First-principles data

cubic Ti2Co (Fd-3m) (j: 0.0, double counting: fixed, bands: pbesol, kelvin: 600) was studied in PBEsol+DMFT at 600 K with J = 0 eV and a fixed double counting, where its minimum of the magnetic-ion character at the VBM and at the CBM (DMFT, 0 if gapless or if the gap is set by a wide band) equals 0.00 %.
tetragonal Sr5Bi2O2 (P4/mmm) was studied in r²SCAN+rVV10, where its compression modulus equals 48 GPa.
Within r2SCAN, a (110) slab of half-Heusler ZrRhSb is found to have a surface energy σ of 1.70 J m⁻².
A (10-10) slab of hexagonal Li3FeSi2O7 (P63) was studied in r2SCAN, where its ionization potential (IP) equals 5.28 eV.
monoclinic BaCaP4O12 (P21/c) was studied in r²SCAN+rVV10, where its density ρ equals 3.28 g/cc, its formation energy ΔE_cp relative to the most competing phases equals -1 meV/atom and its cohesive energy of the solid equals 5.71 eV/atom.
MgSb2Te4 (R-3m) was studied in diffusion Monte Carlo on cohesion (with LDA's fixed nodes), where its E_coh (DMC) equals 2.777 eV/atom.
A (311) slab of Na6MgCl8 Suzuki phase was studied in r2SCAN, where its surface energy σ equals 0.37 J m⁻².
Within G0W0 from r²SCAN, before the exciton, trigonal Mg2CdO3 (P-3m1) is found to have a calculated E_g (G0W0, no excitonic correction) of 4.38 eV.
cubic Ba2InOsO6 (Fm-3m) was studied in HSE06, where its calculated direct band gap equals 2.63 eV.
A (001) slab of monoclinic Gd2PtGe2 (C2/m) was studied in r2SCAN, where its surface energy σ equals 1.10 J m⁻².
Within r2SCAN, B2 MnZn is found to have an average volume per atom of 14.1 Å³ per atom. In experiments on it, the volume is 14.47 Å³/atom (diffraction).
CdGaSbS (R3m) was studied in r²SCAN+rVV10, where its E_form equals -0.48 eV/atom.
orthorhombic Sr4CoNbO8 (Cmmm) was studied in HSE06, where its calculated direct band gap equals 3.68 eV and its calculated band gap in the presence of spin-orbit coupling equals 3.68 eV.
Within r2SCAN, a (221) slab of tetragonal YPt2Zn4 (P42/mnm) is found to have a surface energy σ of 1.27 J m⁻².
monoclinic Sr3RhSn3 (C2/m) was studied in r2SCAN, where its average volume per atom equals 30.4 Å³ per atom.
Within r²SCAN+D4, a (001) slab of monoclinic C3N3Cl3 (C2/c) is found to have an ionization potential (IP) of 7.43 eV.
Within r2SCAN, monoclinic Al2Ge2O7 (C2/c) is found to have an E_form of -2.48 eV/atom.
monoclinic SiTeS (C2/m) was studied in diffusion Monte Carlo on cohesion (with LDA's fixed nodes), where its E_coh (DMC) equals 3.75 eV/atom.
triclinic Cu7Mn11O24 (P1) was studied in r²SCAN+U+rVV10, where its shear modulus G equals 58 GPa and its Young's modulus (Y) equals 156 GPa.
Within r2SCAN, trigonal Cr2Se3 (P-31c) is found to have an E_form of -0.84 eV/atom. When Cr2Se3 (phase not stated) is measured, the formation enthalpy is -268 kJ/mol (derived from transport rate data, chemical transport rates).
A (331) slab of cubic Ba2Ru2O7 (Fd-3m) was studied in r2SCAN, where its surface energy σ equals 0.43 J m⁻².
orthorhombic Ti2NbC3 (Immm) was studied in r2SCAN, where its average volume per atom equals 10.5 Å³ per atom.
Within r2SCAN, In2GeS (I-42d) is found to have an E_form of -0.35 eV/atom.
A (0001) slab of rhombohedral NbNi (R-3m) was studied in r2SCAN, where its surface energy σ equals 2.30 J m⁻².
Within HSE06, orthorhombic PrAsTe (Pnma) (remark: 4f moments left out) is found to have a magnetic moment per atom of 0.00 μB/atom.
Within r²SCAN+rVV10, rhombohedral SnGe3Te4 (R3m) is found to have an E_form of -0.09 eV/atom.
rhombohedral BiFeO3 was studied in r²SCANh, where its E_g (r2SCANh) equals 3.08 eV and its offset of the lowest direct bandgap above the fundamental bandgap with the r2SCANh hybrid functional equals 0.12 eV.
Within r2SCAN, rock-salt CaO (Fm-3m) is found to have an average volume per atom of 13.8 Å³ per atom. Experiment gives it a volume of 13.92 Å³/atom (300 K, diffraction).
A (0001) slab of trigonal MnFe4Ga (P-3m1) was studied in r2SCAN, where its vacuum work function equals 4.56 eV.
Within r²SCAN+rVV10, a (001) slab of monoclinic Al4(P2S6)3 (C2) is found to have a surface energy σ of 0.14 J m⁻².
monoclinic NaBaI3 (P21/c) was studied in r²SCAN+rVV10, where its density ρ equals 4.06 g/cc, its formation energy ΔE_cp relative to the most competing phases equals 79 meV/atom and its cohesive energy of the solid equals 3.31 eV/atom.
Within r2SCAN, orthorhombic Na5BaHg2 (Immm) is found to have an E_form of -0.22 eV/atom.